First-principles data

Compound & Symmetry & System & Functional & Volume [Å^3/atom] & observed \\
\hline
Cs$_{2}$SICl$_{3}$Br$_{2}$ & Fmm2, #42 & - & PBEsol & 32.6 & - \\
Sb$_{2}$S$_{5}$ & C2/c, #15 & - & r2SCAN0 & 24.9 & - \\
PbSi$_{3}$CGe$_{3}$ & Pmm2, #25 & - & r²SCAN & 20.3 & - \\
ZnBi2ZrO6 & R3 & - & PBEsol & 13.5 & - \\
AlBN$_{2}$ & R3m, #160 & P = 3 GPa & PBEsol & 8.1 & - \\
P2Se & P21/m & - & r2SCAN+D3(BJ) & 21.0 & - \\
Y6Ge3Se2S & C2/m & +1.5% biaxial strain in the (001) plane & OFR2 & 24.2 & - \\
Hf3Sn & P63/mmc & - & HSEsol & 21.0 & - \\
ordered PbGe$_{0.2}$Sn$_{0.8}$ & I-4m2, #119 & P = 4 GPa & HSE06 & 33.9 & - \\
KAlSeTe & I2$_{1}$2$_{1}$2$_{1}$, #24 & +3.6% [010] uniaxial strain & MACE-MPA-0 (machine-learned potential) & 33.5 & - \\
Nb$_{3}$Co$_{2}$Mg$_{3}$ & P-62m, #189 & - & PET-OMat-S (machine-learned potential) & 16.8 & - \\
K$_{2}$HSI & P2$_{1}$/m, #11 & - & MACE-MPA-0+D3(BJ) (machine-learned potential) & 29.6 & - \\
rock-salt CdO & - & - & LDA & 12.7 & volume = 12.95 Å³/atom (diffraction) \\
PtGe$_{2}$ & Pnnm, #58 & +3.6% [001] uniaxial strain & PBEsol & 17.7 & unstrained PtGe2 (Pnnm): volume = 17.39 Å³/atom (diffraction) \\
Ba$_{2}$Cu$_{3}$Se$_{5}$ & Cmmm, #65 & - & optPBE-vdW & 28.0 & - \\
TiMo$_{2}$Zr$_{6}$N$_{3}$ & C2/m, #12 & - & N12 & 16.3 & - \\